r2SCAN meta-GGA predicts that CuIrMgSc (No. 216) has a lattice parameter a of 6.328 angstrom, a volumetric mass density of 8.519 g cm⁻³ and a mean nearest-neighbour distance of 2.740 angstrom. r2SCAN meta-GGA predicts that C49 Si2Zr has a lattice parameter a of 3.690 angstrom, a b of 14.86 angstrom, a unit-cell edge length c of 3.665 angstrom, a volumetric mass density of 4.871 g cm⁻³, a mean nearest-neighbour distance of 2.571 angstrom and a shortest interatomic distance involving Zr of 2.722 angstrom. When it is measured, a = 3.706, b = 14.735, c = 3.672 Å (diffraction, on the paper's own axes) and the density is 4.9 g/cm³ (300 K). DFT (PBEsol) gives Al3AsP2 (No. 156) a lattice parameter a of 3.915 angstrom, a unit-cell edge length c of 9.589 angstrom, a volumetric mass density of 2.842 g cm⁻³ and a mean nearest-neighbour distance of 2.381 angstrom. r2SCAN meta-GGA gives TlPbBr3 (R3c) a lattice parameter a of 8.135 angstrom, a unit-cell edge length c of 20.29 angstrom, a volumetric mass density of 5.579 g cm⁻³, a mean nearest-neighbour distance of 3.085 angstrom and an avg. distance from Pb to its 6 NNs of 3.025 angstrom.